{"compound": "Hg3CdSe2Te2", "space_group": "No. 6", "method": "BLYP+D3", "remark": "doubtful: it includes the strain energy of another functional's geometry", "formation enthalpy [eV atom⁻¹]": -0.25}
{"compound": "Al2LuScSe6", "space_group": "No. 14", "method": "r2SCAN", "formation enthalpy [eV atom⁻¹]": -1.34}
{"compound": "ScYTe2", "space_group": "No. 166", "method": "SCAN", "remark": "doubtful: it includes the strain energy of another functional's geometry", "formation enthalpy [eV atom⁻¹]": -1.32}
{"compound": "MoNiSr2Se6", "space_group": "No. 225", "method": "LDA", "remark": "doubtful: it includes the strain energy of another functional's geometry", "formation enthalpy [eV atom⁻¹]": -0.72}
{"compound": "SnTiCa2O6", "space_group": "No. 25", "method": "PBEsol", "formation enthalpy [eV atom⁻¹]": -2.68}
{"compound": "Zr3Ge3N8", "space_group": "R-3m", "method": "PBE", "formation enthalpy [eV atom⁻¹]": -0.54}
{"compound": "PtCu2", "space_group": "No. 71", "method": "AM05", "remark": "doubtful: it includes the strain energy of another functional's geometry", "formation enthalpy [eV atom⁻¹]": -0.11}
{"compound": "wurtzite magnesium oxide", "space_group": "No. 186", "method": "MACE-MPA-0 (machine-learned potential)", "formation enthalpy [eV atom⁻¹]": -2.76, "lab value": "MgO (periclase, Fm-3m): formation enthalpy -601.24 kJ/mol (298.15 K)"}
{"compound": "CrB3P", "space_group": "No. 14", "method": "PBE", "formation enthalpy [eV atom⁻¹]": -0.04}
{"compound": "TaHfCN", "space_group": "R3m", "method": "PBEsol", "formation enthalpy [eV atom⁻¹]": -1.26}
{"compound": "GaScYN3", "space_group": "No. 156", "method": "PBEsol", "formation enthalpy [eV atom⁻¹]": -1.30}
{"compound": "Ti3V3Al2C4", "space_group": "P3m1", "method": "PBE", "formation enthalpy [eV atom⁻¹]": -0.69}
{"compound": "HfCo2SiGe", "space_group": "No. 57", "method": "PBE", "formation enthalpy [eV atom⁻¹]": -0.57}
{"compound": "VCrCo2O6", "space_group": "No. 5", "method": "PBE+U", "formation enthalpy [eV atom⁻¹]": -1.89}
{"compound": "Pb3GeSe4", "system": "nanosheet", "method": "LAK", "remark": "doubtful: it includes the strain energy of another functional's geometry", "formation enthalpy [eV atom⁻¹]": -0.25}
{"compound": "AlDy3N", "space_group": "No. 221", "method": "PBEsol", "formation enthalpy [eV atom⁻¹]": -0.91}
{"compound": "Al2Ti8C3N3", "space_group": "No. 156", "method": "PET-OMat-S (machine-learned potential)", "formation enthalpy [eV atom⁻¹]": -1.17}
{"compound": "Ti2SiPb", "space_group": "No. 187", "method": "rev-vdW-DF2", "remark": "doubtful: it includes the strain energy of another functional's geometry", "formation enthalpy [eV atom⁻¹]": -0.13}
{"compound": "W3P", "space_group": "I-42m", "method": "PBEsol", "formation enthalpy [eV atom⁻¹]": -0.20}
{"compound": "Mg2Zn2Se3Te", "space_group": "P3m1", "method": "PET-MAD-S 1.6 (machine-learned potential)", "formation enthalpy [eV atom⁻¹]": -1.03}
{"compound": "H2PbFe2As2O10", "space_group": "No. 12", "method": "PBE", "formation enthalpy [eV atom⁻¹]": -1.18}
{"compound": "RuLaCa2O6", "space_group": "No. 148", "method": "AM05", "remark": "doubtful: it includes the strain energy of another functional's geometry", "formation enthalpy [eV atom⁻¹]": -2.43}
{"compound": "Ru2GeSi", "space_group": "No. 123", "method": "PET-OMat-S (machine-learned potential)", "formation enthalpy [eV atom⁻¹]": -0.41}
{"compound": "RuNbO4", "space_group": "Cmmm", "method": "PBEsol", "formation enthalpy [eV atom⁻¹]": -1.89}
{"compound": "NbP (niobium phosphide)", "space_group": "No. 109", "method": "PET-MAD-S 1.6 (machine-learned potential)", "formation enthalpy [eV atom⁻¹]": -1.11}
{"compound": "Zr3Sr2BaO9", "space_group": "No. 164", "method": "MACE-MPA-0+D3(BJ) (machine-learned potential)", "formation enthalpy [eV atom⁻¹]": -3.44}
{"compound": "antifluorite rubidium sulfide", "method": "PBE", "formation enthalpy [eV atom⁻¹]": -1.04, "lab value": "formation enthalpy -362 kJ/mol (298 K, thermochemical tables)"}
{"compound": "BaC2 (barium carbide)", "space_group": "No. 15", "method": "PET-OMAD-S (machine-learned potential)", "formation enthalpy [eV atom⁻¹]": 0.15, "lab value": "BaC2 (I4/mmm): formation enthalpy -17.7 kcal/mol, or -0.256 eV/atom (298 K)"}
{"compound": "Hg5SeTe4", "space_group": "No. 160", "method": "PET-OMAD-S (machine-learned potential)", "formation enthalpy [eV atom⁻¹]": -0.14}
{"compound": "Sc3Al2BN6", "space_group": "C2/m", "method": "PBE", "remark": "doubtful: it includes the strain energy of another functional's geometry", "formation enthalpy [eV atom⁻¹]": -1.17}
{"compound": "VTiZr2Si4", "space_group": "No. 47", "method": "SCAN", "remark": "doubtful: it includes the strain energy of another functional's geometry", "formation enthalpy [eV atom⁻¹]": -0.43}
{"compound": "Ti5ZrN6", "space_group": "No. 12", "method": "r2SCAN", "remark": "doubtful: it includes the strain energy of another functional's geometry", "formation enthalpy [eV atom⁻¹]": -1.91}